rSCAN predicts that ClF₂Li (R3̄m, rhombohedral) (remark: doubtful: it includes the strain energy of another functional's geometry) has a ΔH_f of -1.72 eV per atom.

DFT (PBEsol) predicts that Al2CO (I-42d) has a volume of 11.2 A^3/atom.

r2SCAN meta-GGA predicts that F₂LaLu₃N₂Se₂ (Cm, monoclinic) (+0.5% biaxial strain in the (010) plane) has a volume of 19.0 A^3/atom.

r2SCAN meta-GGA predicts that RbKAuAs (rubidium potassium gold arsenide) (P2₁/m, monoclinic) has an average Au-site bond length (2 nearest neighbors) of 2.505 Å.

MACE-MPA-0 (machine-learned potential) gives AlAs₃NSb₃ (Cm, monoclinic) (on the lattice of In3AlNAs3) a lowest zone-centre optic mode frequency (negative when imaginary) of -26.27 cm^-1.

r2SCAN meta-GGA predicts that Al₂Bi₃Ga₂P (P3m1, trigonal) has a lowest zone-centre optic mode frequency (negative when imaginary) of 27.21 cm^-1, an average κ_L at 300 K of 8.588 W/(m K), a lattice thermal conductivity perpendicular to the c axis at 300 K of 9.824 W/(m K) and an isotopically pure lattice thermal conductivity κ_pure at 300 K, averaged over x, y and z of 8.629 W/(m K).

Stillinger-Weber (force field) predicts that ordered Cd₀.₅Hg₀.₅Se (Cm, monoclinic) has a highest Gamma-point phonon wavenumber of the calculated cell of 245.9 cm^-1 and an energy of mixing ΔE_mix (reference states: CdSe and HgSe, both in space group P63mc) of 0.107 meV/atom.

DFT (PBEsol) predicts that H₂Na₂S (C2/c, monoclinic) has a volume of 14.4 A^3/atom.

r2SCAN meta-GGA gives BCLa₄Pd₂Zn₂ (I4/mmm, tetragonal) (+1.2% uniaxial strain along [100]) a c-axis length of 8.055 Å, a mass per unit volume of 6.536 g cm⁻³, an average nearest-neighbor distance ⟨d_NN⟩ of 2.492 Å, a shortest bond length from B to its first coordination sphere of 1.940 Å, a distance from B to its farthest first-shell neighbor of 1.940 Å and an average transverse strain of -0.432 %.

rMS-RPBEl gives IrCrO4 (Cmmm) a magnetization M of 0.27 μ_B/atom.

DFT-LDA predicts that Mn2AlPb (I4mm) (remark: doubtful: differences from other cells or methods may come from unequal k-meshes, smearings or other settings) has a lowest zone-centre optic mode frequency (negative when imaginary) of 62.97 cm^-1.

HSE06 hybrid DFT gives 2H delafossite CuO₂Y (remark: doubtful: two programs disagree under PBEsol) an extinction coefficient at 193 nm of 0.614.

In the lab, SrO2 (I4/mmm) shows a highest zone-centre phonon of 865 cm⁻¹ (powder, Raman). HISS gives SrO₂ (strontium oxide) (Immm, orthorhombic) (remark: without LO-TO splitting) an ω_max(Γ) of 1004 cm^-1.

r²SCAN+rVV10 gives PdSnS₄ (palladium tin sulfide) (C2/m, monoclinic) a ΔH_f of -0.47 eV per atom.

HSE06 hybrid DFT gives YSn₃As₄ (yttrium tin arsenide) (Pm3̄m, cubic) (remark: doubtful) an electronic density of states near the Fermi level (within about 0.4 eV) of 0.272 states/eV per atom.

DFT (PBEsol) gives C₆NbSi₃Ta₂ (P3m1, trigonal) an elastic modulus C33 of 383.4 GPa, an elastic modulus C44 of 22.59 GPa and a Poisson's ratio (Hill) of 0.359.

DFT (PBEsol) gives Al₃As₂GaNP (Amm2, orthorhombic) a volume of 18.8 A^3/atom.

r2SCAN meta-GGA predicts that AcAg₂BS₂Se₂ (C2, monoclinic) has a volume of 21.6 A^3/atom.

DD-RSH-CAM gives CsGaTe₂ (cesium gallium telluride) (C2/c, monoclinic) a theoretical energy band gap of 2.65 eV.

DFT (PBEsol) predicts that CaBiS2Br (C2/m) (+2% biaxial strain in the (010) plane) has a static k value of 19.9.

r²SCAN+rVV10+SOC predicts that GeLaNRu₂Si (I4mm, tetragonal) (remark: doubtful: the cell and its end members may not have kept one structure) has an energy of mixing ΔE_mix (reference states: LaRu₂Si₂N and LaRu₂Ge₂N, both in space group I4/mmm) of -0.580 meV/atom.

r2SCAN meta-GGA gives Ag₂ThAu₂Se₄ (silver thorium gold selenide) (C2/m, monoclinic) a ΔH_f of -0.63 eV per atom.

BEEF-vdW predicts that RbY₂TlS₄ (rubidium yttrium thallium sulfide) (P6̄m2, hexagonal) has a theoretical minimum direct energy gap of 2.943 eV.

PET-OMAD-S (machine-learned potential) gives RuGa₂ intermetallic (Fddd, orthorhombic) (+1% biaxial strain in the (100) plane) a volume of 14.0 A^3/atom.